DFT results

PBE+D3(BJ) predicts that Sn3S2Se4 (space group P3m1) (+0.75% uniaxial strain along [1-100]) has a theoretical electronic band gap of 0.55 eV.
GGA-PBE predicts that a sheet of ZrSnS2Se2 (+2% uniaxial strain along a shortest lattice vector, other dimensions held) has a strain energy per atom of 3.188 meV per atom and a uniaxial membrane stress (negative in compression) of 1.201 N/m.
rSCAN gives Ge5SiN8 (space group R-3m) (-2.4% uniaxial strain along [1-100]) an effective mass of electrons of 0.36 m₀.
GGA-PBE gives Ag3Cu2In (space group P-6m2) (-1.5% biaxial strain in the (0001) plane) a cell parameter a of 2.921 Å, a lattice constant c of 13.54 Å, a density of 9.382 g/cm³, a nearest-neighbor distance averaged over all atoms of 2.765 Å, a d_min(In–first shell) of 2.789 Å and a maximum distance from In to its first-shell neighbors of 2.921 Å.
GGA-PBEsol predicts that CrCuS2 (space group P-3m1) has a total magnetic moment per atom of 0.75 μB per atom.
Stillinger-Weber (force field) gives HgCd4S2Te3 (space group Cm) (remark: without LO-TO splitting) a highest phonon wavenumber at q = 0 (without LO–TO splitting) of 351 1/cm.
GGA-PBE gives ZnCd3Se4 (space group P-43m) a lowest zone-centre optic mode frequency (negative when imaginary) of 40.37 1/cm and a double refraction (ne − no) of 0.000.
PET-OMat-S (machine-learned potential) predicts that Nb2TiN3 (space group P-3m1) has an E_form of -1.21 eV/atom.
GGA-PBE predicts that Ta2NbSi6 (space group C222) (+1.6% biaxial strain in the (100) plane) has an average volume per atom of 15.1 Å^3/atom.
GFN1-xTB (tight binding) gives InGaAs2 (space group P3m1) an average volume per atom of 25.2 Å^3/atom.
GGA-PBEsol gives VPbO4 (space group Cmmm) (remark: not the ground state) a total magnetic moment per atom of 0.13 μB per atom.
PET-MAD-S 1.6 (machine-learned potential) gives PtPdSi (space group F-43m) (+3% biaxial strain in the (001) plane) an average volume per atom of 15.8 Å^3/atom.
PBE+U gives HgMnRbCsF6 (space group P4/nmm) a largest on-site spin moment of 4.675 μB.
PET-OMat-S (machine-learned potential) predicts that Ti6SeS5 (space group P-6m2) has an average volume per atom of 15.2 Å^3/atom.
GGA-PBEsol predicts that ZnMgPI (space group P3m1) (+1.6% (0001) biaxial strain) has a strain perpendicular to the (0001) plane of -0.836 %.
SevenNet-l3i5 (machine-learned potential) predicts that TiVO3 (space group R3c) (remark: not the ground state) has an average volume per atom of 10.8 Å^3/atom.
GGA-PBE predicts that NiMnPtFe (space group Pmmm) has an E_form of -0.14 eV/atom.
DFT-LDA gives VZrCr4C4 (space group C2/m) an electronic DOS in a window of about ±0.2 eV centered on the Fermi energy of 0.981 states/eV per atom and a largest on-site spin moment of 0.000 μB.
GGA-PBEsol gives ZnMgO2 (space group P-6m2) (-0.75% (10-10) biaxial strain) a lattice constant c of 4.244 Å, a density of 4.541 g/cm³, a nearest-neighbor distance averaged over all atoms of 2.009 Å, a d_min(O–first shell) of 2.008 Å, a maximum distance from O to its first-shell neighbors of 2.122 Å and a strain perpendicular to the (10-10) plane of 0.914 %.
SevenNet-l3i5 (machine-learned potential) gives AlScO3 (space group Cm) a lowest zone-centre optic mode frequency (negative when imaginary) of 43.88 1/cm.
HSE predicts that a sheet of ZrSnSe4 has an E_vac − EF of 6.19 eV.
revPBE predicts that Bi2CuLiS6 (space group R3) (+1.2% (0001) biaxial strain) has an electronic DOS in a window of about ±0.2 eV centered on the Fermi energy of 0.671 states/eV per atom.
GGA-PBE predicts that GaInP2 (space group Pmn21) (biaxially strained by -2.25% in the (001) plane, cell otherwise fixed) has a nearest-neighbor distance averaged over all atoms of 2.393 Å, a d_min(In–first shell) of 2.515 Å and a maximum distance from In to its first-shell neighbors of 2.541 Å.
GGA-PBEsol predicts that TaCsS3 (space group P63mc) (-1% (0001) biaxial strain) has an average volume per atom of 26.5 Å^3/atom.
SevenNet-0 (machine-learned potential) predicts that Nd2Se3 (space group P-3m1) (remark: without LO-TO splitting) has a highest phonon wavenumber at q = 0 (without LO–TO splitting) of 164 1/cm.
GGA-PBE predicts that Mg3Sb2P4 (space group P-43m) (+1.2% (001) biaxial strain) has an electronic DOS in a window of about ±0.2 eV centered on the Fermi energy of 0.217 states/eV per atom.
GGA-PBE gives Co2PdHfSi4 (space group Pm) (under 8 GPa) an electronic DOS in a window of about ±0.2 eV centered on the Fermi energy of 0.393 states/eV per atom.
r²SCAN gives CO2 (space group P43212) an average volume per atom of 7.5 Å^3/atom. As measured, CO2 (Pa-3) has a volume of 14.82 Å³/atom (150 K, diffraction).
GGA-PBE predicts that gamma′-Co3Ti (-1% (110) biaxial strain) (remark: doubtful) has a total magnetic moment per atom of 0.62 μB per atom.
r²SCAN gives cubic perovskite FeBaO3 (-0.5% (001) biaxial strain) a total magnetic moment per atom of 0.79 μB per atom. Measurements on unstrained FeBaO3 (cubic perovskite, Pm-3m) find a saturation moment per atom of 0.7 μB (powder, in a saturating field, magnetisation).
rev-vdW-DF2 gives Ge2Ga2Te5 (space group P-3m1) a cell parameter a of 4.122 Å, a lattice constant c of 16.62 Å, a density of 6.267 g/cm³ and a nearest-neighbor distance averaged over all atoms of 2.841 Å.
DFT-LDA gives NbTaTiN3 (space group Imm2) (+2.4% (010) biaxial strain) an average volume per atom of 10.4 Å^3/atom.